Simulation summary

Calculations on K2MoO4 in Fd-3m with GGA-PBEsol yield a ρ of 3.262 g/cm^3, a mean nearest-neighbor separation of 2.042 Å, a cell parameter a of 9.899 Å and an average distance from the K site to its 6 nearest neighbors of 2.702 Å. As measured, K2MoO4 (monoclinic, C2/m) has a density of 3.105 g/cm³ (X-ray powder diffraction).
With SevenNet-0 (machine-learned potential), we obtain for InBN2 in P-4m2, tetragonal (under biaxial strain of +0.5% in the (110) plane) an energy relative to the unstrained structure of 0.376 meV atom⁻¹ and an avg. in-plane stress (+ = tension) of 1.173 GPa.
With GFN1-xTB (tight binding), we obtain for zinc-blende BP in F-43m (-1% uniaxial strain along [111]) a mean atomic volume of 12 Å3/atom. In the lab, unstrained BP (F-43m) shows a volume of 11.77 Å³/atom (diffraction).
Calculations on BaAlSiH in P3m1 with GGA-PBEsol yield an elastic stiffness c33 of 64.55 GPa, an elastic stiffness c44 of 44.54 GPa, a polycrystalline Poisson's ratio ν (Hill average) of 0.193, a longitudinal wave speed cL in a polycrystal of 5.246 km/s, a speed of sound (shear waves, polycrystal) of 3.235 km/s and an elastic Debye temperature θD of 389.1 K.
With GGA-PBEsol, we obtain for CaZnC2O6 in R-3 a longitudinal wave speed cL in a polycrystal of 6.682 km/s, a speed of sound (shear waves, polycrystal) of 3.393 km/s and an elastic Debye temperature θD of 514.1 K.
With PET-OMAD-S (machine-learned potential), we obtain for W2AgPt in Pmm2 (remark: without LO-TO splitting) a maximum zone-center phonon frequency (no LO-TO splitting) of 210 1/cm.
Calculations on zinc-blende ZnSe in F-43m (-2.4% uniaxial strain along [001]) with GGA-PBE yield an energy relative to the unstrained structure of 1.704 meV atom⁻¹ and a uniaxial tensile stress (negative in compression) of -0.881 GPa.
With rev-vdW-DF2, we obtain for BN in P-6m2 a cell parameter a of 2.512 Å, a c lattice constant of 6.518 Å, a ρ of 2.313 g/cm^3, a mean nearest-neighbor separation of 1.450 Å, a minimum first-shell distance around B of 1.450 Å and a first-shell B bond distance (max.) of 1.450 Å. Measurements on it find a = 2.504, c = 6.661 Å (α, hexagonal). Measurements on BN (phase not stated) find a density of 2.27 g/cm³ (theoretical density).
Calculations on beta-lithium aluminide (at a pressure of 20 GPa) with GGA-PBEsol yield a mean atomic volume of 12 Å3/atom.
Calculations on hcp hafnium metal (at a pressure of 6 GPa) with LDA (remark: without LO-TO splitting) yield a maximum zone-center phonon frequency (no LO-TO splitting) of 129 1/cm.
Calculations on AlN (aluminium nitride) with HSE yield a calculated minimum direct energy gap of 5.540 eV. When AlN (P63mc) is measured, the band gap is 6.28 eV (wurtzite, 300 K).
Calculations on InP (indium monophosphide) with GW (G₀W₀@LDA) yield a calculated E_gap of 1.2 eV. When InP (F-43m) is measured, the band gap is 1.35 eV (cubic (-43m)).
Calculations on fcc Ir in Fm-3m (+3% biaxial strain in the (001) plane) with r²SCAN yield a phonon-limited basal-plane resistivity at room temperature of 6.149 uOhm cm, a phonon resistivity ρph parallel to c at room temperature of 6.579 uOhm cm, an e-ph coupling constant of 0.527 and an electronic mean free path at room temperature of 6.549 nm. In the lab, unstrained Ir (Fm-3m) shows a resistivity of 5.26 μΩ cm (298 K) and a resistivity of 4.71 μΩ cm (wrought metal). In the lab, unstrained Ir (fcc, Fm-3m) shows an electron–phonon coupling constant of 0.35.
With PET-OMat-S (machine-learned potential), we obtain for Re3Os in Pm-3n, cubic (remark: without LO-TO splitting) a maximum zone-center phonon frequency (no LO-TO splitting) of 243 1/cm.
With GGA-PBEsol, we obtain for zinc-blende beryllium telluride a lattice thermal conductivity (κxx + κyy + κzz)/3 at room temperature of 84.58 W/mK and an isotropic average of the lattice thermal conductivity tensor at room temperature in the absence of isotopic disorder of 172.7 W/mK.
Calculations on Pt (platinum) with r²SCAN yield a cell parameter a of 3.944 Å, a ρ of 21.12 g/cm^3, a mean nearest-neighbor separation of 2.789 Å and a mean interatomic distance between platinum and its 12 nearest neighbouring atoms of 2.789 Å. Experiment gives Pt (Fm-3m) a = 3.924 Å (291 K, X-ray diffraction) and a density of 21.5 g/cm³ (fc cubic, 293 K).